compound & space group & system & method & result & experiment \\
\hline
ordered Cd0.5Zn0.5As2 & Cc, monoclinic & - & hybrid DFT (HSE06) & computed least direct gap 1.67 eV & - \\
Li16Cu32GaGe3Si12 & Im-3m, cubic & - & DFT-PBEsol & shear modulus 56 GPa; Young's modulus 144 GPa & - \\
Zn2GeS4 & I-42m, tetragonal & - & DFT (r2SCAN) & formation energy -0.73 eV/atom & - \\
(011)-oriented CsNbO2F2 surface & Pc, monoclinic & - & DFT-PBEsol & surface energy 0.40 J/m2 & - \\
Cu7Ag & Fm-3m, cubic & - & r²SCAN, from the optical spectrum & plasma energy of the free electrons 8.69 eV & - \\
Rh3Sn2Sb & P-62m, hexagonal & - & DFT-PBEsol & formation energy -0.43 eV/atom & - \\
Pm3Pd20Ge6 & Fm-3m, cubic & - & a learned potential, Reuss's bound at 300 K, on a structure that the potential relaxed and DFT didn't & Reuss bulk modulus at 300 K by a learned potential 150.8 GPa & - \\
CuO & P6222, hexagonal & - & r²SCAN+U & volume 9.8 Å³/atom & CuO (C2/c): volume = 10.13 Å³/atom (diffraction) \\
AlNOF4 & P4bm & - & r²SCAN+rVV10 & volume 10.9 Å³/atom & - \\
AgTe & Pbca & (001) surface & r²SCAN+rVV10 & ionization energy 4.66 eV & - \\
ordered ScGa0.5Al2.5 & I4/mmm, tetragonal & spin-orbit: if heavy & DFT (r2SCAN) & phonon-limited resistivity at 300 K along the best direction in r2SCAN, with any correction for spin-orbit coupling 7.32 μΩ cm; ratio of the highest to the lowest resistivity by direction in r2SCAN, with any correction for spin-orbit coupling 1.05; phonon-limited resistivity at 77 K by Ziman's formula 0.66 μΩ cm; rise of the phonon-limited resistivity with temperature at 300 K in r2SCAN, with any correction for spin-orbit coupling 0.402 % per K; Drude lifetime of the electrons at 300 K in r2SCAN, with any correction for spin-orbit coupling 20.2 fs; plasma energy in r2SCAN, with any correction for spin-orbit coupling 5.67 eV & - \\
LiNiO2 & C2/m, monoclinic & - & hybrid DFT (HSE06) & computed band gap 2.39 eV & LiNiO2 (R-3m): band gap = 0.4 eV (powder) \\